| formula | space group | case | functional | remark | result | observed |
|---|---|---|---|---|---|---|
| gupeiite (triiron silicide) | - | Mn_Fe center (next to 4 Fe and 4 Si), with 16.7% manganese | r²SCAN | doubtful: the cells may differ in a second way, such as a distortion that only some of them made, so their differences needn't come from the stated change | density of states within about 0.4 eV of the Fermi level 0.617 states/eV per atom; spin polarisation near the Fermi level -28.74 %; net spin moment of the cell 14.37 μB | - |
| MnNi₃Zn₂ (101̄0) | P3̄m1 | slab thickness = 3.5 Å | HSE06 | - | net moment 0.95 μB/atom | - |
| CdAlSbTe | R3m | Zn_Cd center, site fraction 1/7 | MACE-MPA-0+D3(BJ) (machine-learned potential) | - | substitution energy -0.07 eV | - |
| FeCo4Ni8 | C2/m | (100) surface, 7.8 Å film | EAM (force field) | - | surface energy 2.19 J/m2 | - |
| Ru3Co6Cu5 | P3m1 | Ag substituting for Ru (site 2 of 3), 11.1% Ag | r²SCAN | doubtful: the cells may be in different spin or electronic states, so their differences needn't come from the stated change | net spin moment of the cell 36.2 μB | - |
| Zr3W3N4 | C2 | (100) surface, 3.9 Å film | PBEsol | - | surface energy 2.30 J/m2 | - |
| La3FeO6 | Cmc21 | - | PBEsol | - | largest spin moment on one atom 3.740 μB | - |
| Y₃ScO | R3̄m | Cl_O center, site fraction 1/7 | HSE06 | - | density of states within about 0.4 eV of the Fermi level 0.980 states/eV per atom | - |
| Hf₄Zr₂FeAs₂ | Amm2 | - | HSE06 | - | energy of formation -0.55 eV/atom | - |
| LiNbO3-type MgTiO3 | R3c | Sr substituting for Ti, 1 in 8 | HSE06 | doubtful: it includes the strain energy of another functional's geometry | substitution energy 7.89 eV | - |
| ZrHgS₂ (112̄0) | R3̄m | slab thickness = 5.4 Å | PET-MAD-S 1.6 (machine-learned potential) | - | surface energy 0.73 J/m2 | - |
| NbW₃Se₅Te₃ | P3m1 | Br_Se center (site 3 of 5), site fraction 1/15 | r2SCAN+rVV10 | - | lattice constant a 3.402 Å; lattice constant c 27.31 Å; mean distance from the doped site to its 3 nearest neighbours 2.666 Å; change in volume per atom 0.254 % | - |
| CuAsSe | Pnma | - | r²SCAN | - | volume 21.4 Å³/atom | CuAsSe (Pbcn): volume 21.29 Å³/atom (diffraction) |
| cesium trifluoromethoxide | P2₁/c | N_O center, site fraction 1/4 | LDA | - | net spin moment of the cell 1 μB; largest spin moment on one atom 0.371 μB | - |
| ordered In₃Se₀.₅S₀.₅ | P2/m | - | PBEsol | - | volume 25.2 Å³/atom | - |
| Pb₄SnS₂Se₃ (010) | Cm | slab thickness = 4.2 Å | r²SCAN | - | mean distance to the nearest neighbour 2.735 Å; distance between the film's outermost nuclei 2.229 Å; shortest distance between two atoms 2.630 Å | - |
| WRhPt₁₄ | P4/mmm | Va_Pt× center (site 4 of 5), 32-atom supercell, elemental reference states | r²SCAN | - | defect formation energy 0.89 eV | - |
| Hf₂FeIn (110) | P4/mmm | slab thickness = 6.4 Å | r²SCAN | - | surface energy 1.60 J/m2 | - |
| Pt₂BiSe₃ | R3̄m | - | OFR2 | - | density of states within about 0.4 eV of the Fermi level 0.447 states/eV per atom | - |
| BaMgAsH | P3m1 | Ge_As center, site fraction 1/9 | HSE06 | doubtful | computed widest gap near the Fermi level 1.025 eV | - |
| ZrTiSn | P6̄2m | - | MACE-MPA-0 (machine-learned potential) | - | elastic constant C44 73.77 GPa; Poisson's ratio (Hill average) 0.313; longitudinal speed of sound in a polycrystal 5.017 km/s; transverse speed of sound in a polycrystal 2.617 km/s; elastic Debye temperature 316.8 K | - |
| Ga₃Al₂NP₄ (010) | Cm | slab thickness = 3.7 Å | rMS-RPBEl | - | ionization energy 5.90 eV | - |
| SrScAgTe₂Se | Cmc2₁ | - | PET-OMat-S+D3(BJ) (machine-learned potential) | - | transverse speed of sound in a polycrystal 1.922 km/s; elastic Debye temperature 213.8 K | - |
| Y₄RuIr | C2/c | Va_Ru× center, 24-atom supercell, elemental reference states | r2SCAN+SOC | doubtful: it includes the strain energy of another functional's geometry | defect formation energy 1.75 eV | - |